Calculated properties

* CdInAlO4 [R3m]: MACE-MPA-0 (machine-learned potential) elastic tensor component C44 30.21 GPa, Poisson's ratio (Voigt–Reuss–Hill average) 0.366, polycrystalline longitudinal sound velocity 5.796 km/s, polycrystalline transverse sound velocity 2.661 km/s, θD^el 382.8 K
* In3Al2P5 [R3m]: PET-OMat-S (machine-learned potential) elastic tensor component C44 32.28 GPa, Poisson's ratio (Voigt–Reuss–Hill average) 0.270, Vickers hardness predicted by an empirical model 5.486 GPa, polycrystalline longitudinal sound velocity 5.497 km/s, polycrystalline transverse sound velocity 3.086 km/s, θD^el 354.1 K
* Sn2GeSi [R3m]: PBEsol (remark: doubtful) elastic tensor component C44 28.69 GPa, Poisson's ratio (Voigt–Reuss–Hill average) 0.268, Vickers hardness predicted by an empirical model 4.772 GPa, polycrystalline longitudinal sound velocity 4.436 km/s, polycrystalline transverse sound velocity 2.496 km/s, θD^el 273.4 K
* Gd8O8SeS3 [P-3m1]: SevenNet-l3i5 (machine-learned potential) elastic tensor component C44 57.50 GPa, maximum phonon frequency at Γ (simulation cell) 479.0 cm^-1, energy of mixing ΔE_mix (reference states: Gd2O2Se and Gd2O2S, both in space group P-3m1) 3.388 meV per atom, Poisson's ratio (Voigt–Reuss–Hill average) 0.293, polycrystalline longitudinal sound velocity 4.873 km/s, polycrystalline transverse sound velocity 2.638 km/s
* Sc2O3 [R-3c]: PBE elastic tensor component C44 83.55 GPa, Poisson's ratio (Voigt–Reuss–Hill average) 0.297, polycrystalline longitudinal sound velocity 8.571 km/s, polycrystalline transverse sound velocity 4.608 km/s, θD^el 671.2 K [observed: Sc2O3 (Ia-3): Poisson's ratio = 0.288 (polycrystal, 99.8% dense, ultrasonic pulse-echo), longitudinal speed of sound = 8.8 km/s (at room temperature, by ultrasonic pulse-echo, on a polycrystal), transverse speed of sound = 4.801 km/s (polycrystal, 99.8% dense, ultrasonic pulse-echo)]
* ScInGa2O6 [R3]: PBEsol elastic tensor component C44 75.44 GPa, Poisson's ratio (Voigt–Reuss–Hill average) 0.322, polycrystalline longitudinal sound velocity 7.061 km/s, polycrystalline transverse sound velocity 3.615 km/s, θD^el 543.4 K
* HfZrAs2 [P-6m2]: MACE-MPA-0 (machine-learned potential) elastic tensor component C44 111.0 GPa
* SnSi3 [P3m1]: PBEsol elastic tensor component C44 35.41 GPa, Poisson's ratio (Voigt–Reuss–Hill average) 0.264, polycrystalline longitudinal sound velocity 5.950 km/s, polycrystalline transverse sound velocity 3.369 km/s, θD^el 390.9 K
* CoPtAl2 [P4/mmm]: SevenNet-0 (machine-learned potential) elastic tensor component C44 61.25 GPa, Poisson's ratio (Voigt–Reuss–Hill average) 0.401
* corundum (Al2O3): PBEsol+D3(BJ) elastic tensor component C44 153.5 GPa, Poisson's ratio (Voigt–Reuss–Hill average) 0.232, polycrystalline longitudinal sound velocity 10.68 km/s, polycrystalline transverse sound velocity 6.310 km/s, θD^el 1020 K [observed: C44 = 146.7 GPa (trigonal (rhombohedral), single crystal), Poisson's ratio = 0.22 (ceramic, sintered), longitudinal speed of sound = 10.845 km/s (polycrystal, 298 K, sintered, ultrasonic interference), transverse speed of sound = 6.336 km/s (α-Al2O3, 300 K, adiabatic, Hill average of single-crystal constants, ultrasonic pulse), Debye temperature = 1026 K (corundum, 298 K, from elastic constants, from room-temperature elastic data)]
* gray As [R-3m]: LDA elastic tensor component C44 60.51 GPa, Poisson's ratio (Voigt–Reuss–Hill average) 0.207 [observed: C44 = 22.6 GPa (α-As)]
* Mg2HfTiO6 [P4/mmm]: PBEsol elastic tensor component C44 59.28 GPa, maximum phonon frequency at Γ (simulation cell) 910.7 cm^-1, Poisson's ratio (Voigt–Reuss–Hill average) 0.302, polycrystalline longitudinal sound velocity 7.651 km/s, polycrystalline transverse sound velocity 4.074 km/s, θD^el 590.7 K
* HfCoNiSi2 [I-4m2]: PET-OMat-S (machine-learned potential) elastic tensor component C44 96.47 GPa
* Pd2LiBi [P4/mmm]: PBEsol elastic tensor component C44 30.85 GPa
* In2Ga3P5 [R3m]: PET-OMat-S (machine-learned potential) elastic tensor component C44 34.42 GPa
* CoPdNi [I4mm]: MACE-MPA-0 (machine-learned potential) elastic tensor component C44 119.0 GPa, Poisson's ratio (Voigt–Reuss–Hill average) 0.296, polycrystalline longitudinal sound velocity 5.542 km/s, polycrystalline transverse sound velocity 2.982 km/s, θD^el 426.2 K